Formula & Symmetry & Case & Method & Remark & Volume [Å³ per atom] & measured \\
\hline
tetragonal IrRuGeSi & P4mm & - & optB88-vdW & - & 14.1 & - \\
paraelectric lithium niobate & R-3c & at 10 GPa & PET-OMat-S (machine-learned potential) & - & 10.4 & LiNbO3 (R-3c) at ambient pressure: volume = 10.29 Å³/atom (diffraction) \\
trigonal S (sulfur) & P3121 & - & PET-OMat-S (machine-learned potential) & - & 34.3 & S (Fddd): volume = 25.52 Å³/atom (diffraction) \\
monoclinic InSb (indium antimonide) & C2/m & - & DFT (LDA) & - & 26.0 & InSb (F-43m): volume = 33.85 Å³/atom (diffraction) \\
orthorhombic NiCo2Si6 & Immm & +0.5% uniaxial strain along [001] & MACE-MPA-0 (machine-learned potential) & - & 13.1 & - \\
tetragonal NaLaTi2O6 (sodium lanthanum titanate) & I-42m & -2.25% uniaxial strain along [001] & SevenNet-0 (machine-learned potential) & - & 11.7 & - \\
CsCl-type tin antimonide & - & - & DFT-PBE & - & 27.2 & SnSb (Fm-3m): volume = 28.79 Å³/atom (diffraction) \\
SrMgF4 & Cmc21 & - & DFT-PBE & - & 14.0 & SrMgF4 (P21): volume = 13.31 Å³/atom (298 K, diffraction) \\
monoclinic Sn2Cu5Ag & Pm & - & SevenNet-0 (machine-learned potential) & - & 15.3 & - \\
tetragonal HgCd2Te3 & I-4m2 & - & AM05 & - & 35.0 & - \\
tetragonal lead titanate & - & -3.6% biaxial strain in the (110) plane & DFT-r2SCAN & - & 12.5 & unstrained PbTiO3 (P4mm): volume = 12.68 Å³/atom (298 K, diffraction) \\
CuFePt2F12 & P-1 & - & PET-OMat-S (machine-learned potential) & - & 13.5 & - \\
orthorhombic Cu3MnRb4F12 & Amm2 & - & PBE+U & - & 14.7 & - \\
InBP2 & P3m1 & - & r2SCAN+D3(BJ) & - & 17.9 & - \\
trigonal AlGaP2 & P3m1 & - & DFT-PBEsol & - & 20.3 & - \\
orthorhombic NbTa2TiO8 & Immm & - & DFT-PBEsol & doubtful: the cell isn't fully relaxed & 11.4 & - \\
eta-InCu2 & P63/mmc & - & DFT-r2SCAN & - & 14.9 & - \\
CdHgBr4 & P-4m2 & - & r2SCAN+rVV10 & - & 32.7 & - \\
GeSb2Te4 & I-4m2 & at 1.5 GPa & PET-OMat-S (machine-learned potential) & - & 31.3 & - \\
monoclinic AlIn5Sb4As2 & Cm & - & r2SCAN+D3(BJ)-ATM & - & 31.4 & - \\
trigonal Cd4SrBaAs4 & P-3m1 & at 1 GPa & DFT-r2SCAN & - & 26.4 & - \\
famatinite-type Cu3AsSe4 & - & +2% biaxial strain in the (001) plane & DFT (LDA) & - & 20.7 & - \\
orthorhombic Au2O3 (gold(III) oxide) & Fdd2 & at 4 GPa & PET-OMat-S (machine-learned potential) & - & 13.2 & Au2O3 (Fdd2) at ambient pressure: volume = 12.95 Å³/atom (diffraction) \\
orthorhombic GaInAsSb & Pmm2 & +2.4% biaxial strain in the (001) plane & PET-MAD-S 1.6 (machine-learned potential) & - & 29.3 & - \\